DFT results

MgZn4Se3Te2 (Cm) by PBEsol → formation energy per atom -0.65 eV/atom
MgSn3O4 (Pmm2) by revTPSS (remark: doubtful: it includes the strain energy of another functional's geometry) → formation energy per atom -1.57 eV/atom
BeGePAs (R3m) by MACE-MPA-0 (machine-learned potential) → formation energy per atom -0.14 eV/atom
baddeleyite (ZrO2) by PBE (remark: doubtful: it includes the strain energy of another functional's geometry) → formation energy per atom -3.45 eV/atom [measured: formation enthalpy -1094 kJ/mol (α, 298 K)]
Pb4SSeTe2 (R3m) by LAK (remark: doubtful: it includes the strain energy of another functional's geometry) → formation energy per atom -0.52 eV/atom
MnSbSe2I (C2/m) by MACE-MPA-0 (machine-learned potential) → formation energy per atom -0.43 eV/atom
Cd3S2Se (P-3m1) by PET-OMAD-S (machine-learned potential) → formation energy per atom -0.51 eV/atom
In3Ga5N8 (P3m1) by LDA (remark: doubtful: it includes the strain energy of another functional's geometry) → formation energy per atom -0.66 eV/atom
SiO2 (Cc) by MACE-MPA-0 (machine-learned potential) → formation energy per atom -2.98 eV/atom [measured: formation enthalpy -907.4 kJ/mol (298.15 K, assessed thermochemical data)]
Fe6Co4NiPt (C2/m) by PBE (remark: doubtful: it includes the strain energy of another functional's geometry) → formation energy per atom -0.02 eV/atom
BAs (P63/mmc), sheet, 1 layer by LDA → formation energy per atom 0.49 eV/atom
β-HGaO2 by AM05 (remark: doubtful: it includes the strain energy of another functional's geometry) → formation energy per atom -1.55 eV/atom [measured: HGaO2 (Pnma): formation enthalpy -705.1 kJ/mol, or -1.827 eV/atom (powder, from solubility measurements and heat-capacity entropy)]
MoSeTe (P-6m2) by LDA (remark: doubtful: it includes the strain energy of another functional's geometry) → formation energy per atom -0.44 eV/atom
As4P3I3 (Cm) by PBE+D3(BJ) → formation energy per atom 0.15 eV/atom
Be3ZnSTe3 (R3m) by MACE-MPA-0+D3(BJ) (machine-learned potential) → formation energy per atom -0.44 eV/atom
In2GaAl2As5 (R3m) by MACE-MPA-0 (machine-learned potential) → formation energy per atom -0.33 eV/atom
MgZn4S3Se2 (R3m) by PBE → formation energy per atom -0.87 eV/atom
CdZnGa4O8 (F-43m) by LDA → formation energy per atom -2.08 eV/atom
Pt2Mo-type VNi2 by PBEsol → formation energy per atom -0.26 eV/atom
TiSSe (P3m1), sheet, 1 layer by r2SCAN+D3(BJ) → formation energy per atom -1.36 eV/atom
CoNiSi4 (R-3m) by MACE-MPA-0 (machine-learned potential) → formation energy per atom -0.44 eV/atom
Co2AlO4 (Fd-3m) by r2SCAN (remark: doubtful: it includes the strain energy of another functional's geometry) → formation energy per atom -1.96 eV/atom
HgGeNAs (P3m1) by PET-OMat-S (machine-learned potential) → formation energy per atom 0.40 eV/atom
LuTaO4 (C2/m) by r2SCAN → formation energy per atom -3.48 eV/atom